Calculations on Al2Cu4Pt (R3m) (+0.8% axial strain in the [0001] direction) with PET-OMAD-S (machine-learned potential) yield an energy relative to the unstrained cell of 0.464 meV/atom and a uniaxial stress, positive in tension of 1.401 GPa.
Calculations on InSc2N3 (P-3m1) with DFT (r2SCAN) yield a lowest optical phonon at the zone centre (negative if imaginary) of 123.5 cm⁻¹, a mean electronic relative permittivity of 8.377, a long-wavelength refractive index (mean over directions) of 2.894 and a birefringence (extraordinary less ordinary index) of -0.049.
Calculations on SnZrPb2O6 (Pmm2) ((010) in-plane biaxial strain of +1.2%) with DFT (PBEsol) yield a hole mass (harmonic mean over directions) of 0.628 m_e, an energy relative to the unstrained cell of 2.933 meV/atom and a mean in-plane stress, positive in tension of 2.969 GPa.
Calculations on ScBi2FeO6 (R3) with PBE+U yield a largest spin moment on one atom of 4.124 μB.
Calculations on Ni2GeSi (P21) (+2.4% biaxial strain in the (001) plane, other dimensions held) with DFT (PBEsol) yield a mean distance to the nearest neighbour of 2.388 Å, a shortest distance from Si to its first shell of neighbours of 2.356 Å and a longest distance from Si to its first shell of neighbours of 2.939 Å.
With PET-OMat-S (machine-learned potential), we obtain for Sc2YN3 (P21/m) a volume of 13 Å³ per atom.
With Stillinger-Weber (force field), we obtain for Cd3SSeTe (P3m1) a shear modulus (Hill average) of 27.51 GPa, a Young's modulus (Hill average) of 69.74 GPa, an elastic constant C11 of 85.95 GPa, an elastic constant C12 of 31.05 GPa, an elastic constant C13 of 30.03 GPa and an elastic constant C33 of 96.81 GPa.
Calculations on NaN3 (C2/m) (under 6 GPa) with DFT (PBEsol) yield a longest distance from Na to its first shell of neighbours of 2.388 Å and a change in volume of -18.86 %.
With DFT-LDA, we obtain for GeBi2Se2Te2 (R3m) a volume of 28 Å³ per atom.
With optB86b-vdW, we obtain for WS2 (P63/mmc) ((0001) in-plane biaxial strain of -1.2%) a volume of 18 Å³ per atom. When unstrained WS2 (P63/mmc) is measured, the volume is 17.68 Å³/atom (diffraction).
Calculations on β-MgCl2 (P-3m1) with rev-vdW-DF2 yield a lowest optical phonon at the zone centre (negative if imaginary) of 158.6 cm⁻¹.
Calculations on AlBNP (P-6m2) with rVV10 (remark: doubtful: it relaxed to a cell whose proportions differ from the given one's by over 8%) yield a bulk modulus of 74 GPa.